## Co3Ni2Si10 (C2/m, #12), point defect Al_Si (next to 2 Co and 2 Ni), 3.33% Al-doped
r2SCAN+rVV10 results
density of electronic states g(E) within roughly 0.4 eV on either side of the Fermi level: 0.220 states/eV per atom

## Si3Ge2Sn (Imm2), (010) surface, 8.1 Å film, hydrogen-capped
DFT-PBEsol results
conduction band minimum below the vacuum level: 3.59 eV

## YAlO3 (R32), neutral Y interstitial, 40-atom cell
DFT-PBE results
M_tot per cell: 1 μ_B
maximum atom-resolved spin moment: 0.116 μ_B

## quaternary Heusler VFeCoAl (F-43m), (110) surface, 6.0 Å film
DFT-r2SCAN results
remark: doubtful
magnetization M: 0.36 Bohr magnetons per atom

## beta-Si3N4 (P63/m), (0001) surface, 4.4 Å film
DFT-r2SCAN results
remark: doubtful: it includes the strain energy of another functional's geometry
surface energy γ: 3.18 J m-2
lab value: Si3N4 (phase not stated): mean surface energy 1.8 J/m² (clean powder)

## α-NiS (P6_3/mmc, #194), point defect Au_Ni, 5.56% Au-doped
DFT-PBEsol results
density of electronic states g(E) within roughly 0.4 eV on either side of the Fermi level: 0.702 states/eV per atom

## Sb4AsPS4 (Cm, #8)
DFT-PBEsol results
formation enthalpy: -0.18 eV atom⁻¹

## Pt3S2Se4 (C2/m, #12), point defect Bi_Se, 1 in every 12 substituted
PBE+D3(BJ) results
lattice constant a: 6.443 Å
b lattice parameter: 11.17 Å
unit-cell parameter c: 4.947 Å
average distance from the impurity site to the 3 nearest atoms: 2.714 Å
volume change per atom: 2.781 %

## hP12-WB2 (P6_3/mmc, #194), point defect Cl_B (site 3 of 3), 4.17% Cl-doped
DFT-PBE results
average distance from the impurity site to the 3 nearest atoms: 2.525 Å
volume change per atom: 16.18 %

## nantokite (CuCl), (110) surface plane, 13.4 Å slab
PBE+D3(BJ) results
remark: doubtful: it includes the strain energy of another functional's geometry
surface energy γ: 0.13 J m-2

## zinc-blende SiC, point defect N_C, 1 in every 16 substituted
DFT-PBEsol results
remark: doubtful
substitution energy: -0.79 eV

## Ru2IrCo (I4/mmm, #139)
SevenNet-l3i5 (machine-learned potential) results
elastic constant C44: 143.1 GPa
ν_VRH: 0.357
v_L (polycrystal): 5.428 km/s
polycrystalline shear wave velocity: 2.558 km/s
θ_D from the mean sound velocity: 360.4 K

## HfGeSi2O8 (C2), neutral O vacancy (3-fold site), 24-atom cell
HSE06@PBE results
computed maximum bandgap in the neighbourhood of the Fermi energy: 4.136 eV
computed electronic gap between occupied and empty levels: 4.136 eV

## InAlN2 (P3m1, #156), (11-20) surface plane, 6.6 Å slab
HSE06@PBE results
conduction band minimum below the vacuum level: 4.03 eV

## CoNi3Si8 (C2/m, #12), point defect Pt_Ni (site 2 of 2), 1 in every 9 substituted
DFT (LDA) results
lattice constant a: 6.568 Å
b lattice parameter: 3.787 Å
unit-cell parameter c: 12.61 Å
average distance from the impurity site to the 8 nearest atoms: 2.448 Å
volume change per atom: 1.998 %

## Al2SeS (R3m, #160), point defect P_S (site 1 of 2), 1 in every 8 substituted
MACE-MPA-0+D3(BJ) (machine-learned potential) results
substitution energy: 1.58 eV

## ZrTiN (Pmn2_1, #31), (100) surface plane, 7.8 Å slab
DFT-PBEsol results
remark: doubtful: it includes the strain energy of another functional's geometry
surface energy γ: 2.55 J m-2

## NiCuAl (I4mm, #107)
DFT-r2SCAN results
remark: doubtful: it includes the strain energy of another functional's geometry
formation enthalpy: -0.35 eV atom⁻¹

## Ag2CuSn (Pmn2_1, #31), (100) surface plane, 9.2 Å slab
DFT-PBEsol results
work function: 4.57 eV

## In6Se5S (Cm, #8), 2D slab, 1 monolayer
vdW-DF-cx results
remark: doubtful
direction-averaged hole mass m_h (harmonic mean): 4.746 m_e

## PbSiS3 (R3c, #161)
DFT-PBEsol results
elastic constant C11: 51.81 GPa
elastic constant C12: 25.37 GPa
elastic constant C13: 16.89 GPa
elastic constant C33: 19.36 GPa

## SnGe2O6 (C2, #5)
vdW-DF results
effective mass of electrons: 0.42 m_e

## BaScO2I (Cmcm, #63), (100) surface plane, 6.0 Å slab
r2SCAN+D3(BJ)-ATM results
IP: 6.21 eV

## In3GaN4 (Cm, #8), (010) surface plane, 5.2 Å slab
HSEsol results
computed minimum vertical band gap: 1.418 eV

## Sn4SSe7 (Pm, #6), 2D slab, 2-layer-thick film
r2SCAN+D3(BJ)-ATM results
remark: doubtful
IP: 6.36 eV

## WC-type NbN (P-6m2, #187), point defect V_Nb⁰, supercell size: 36 atoms, chemical potential limit: N-rich
DFT-PBEsol results
formation energy: 1.04 eV

## Mo2SSe3 (P2_1/m, #11), 2D slab, 1 monolayer
optB86b-vdW results
remark: doubtful
conduction band minimum below the vacuum level: 3.87 eV

## α-MnTe
DFT (LDA) results
remark: not the ground state
density of electronic states g(E) within roughly 0.4 eV on either side of the Fermi level: 0.939 states/eV per atom
spin polarisation near the Fermi level: -28.63 %
maximum atom-resolved spin moment: 3.534 μ_B
lab value: ordered moment 4.8 μB (hexagonal NiAs type, for Mn, neutron diffraction)

## PbAl2SnO6 (R3, #146), point defect Al_Pb⁰, cell size N_atoms = 40
DFT-PBEsol results
computed maximum bandgap in the neighbourhood of the Fermi energy: 1.363 eV
computed electronic gap between occupied and empty levels: 0.000 eV

## Sr4Sn2BiSbP4 (I4mm, #107)
revPBE results
cell volume per atom: 30.4 A^3/atom

## CuSnO2 (P4mm, #99), 2D slab, 1 monolayer
PBE+D3(BJ) results
mean nearest-neighbour (NN) spacing: 2.019 Å
thickness d from the bottommost to the topmost atom: 1.550 Å
lattice constant a: 3.817 Å

## zinc-blende AlP, (110) surface plane, 11.6 Å slab
DFT (LDA) results
computed minimum vertical band gap: 1.629 eV
lab value: bulk AlP (F-43m): smallest direct gap 3.6 eV (298 K)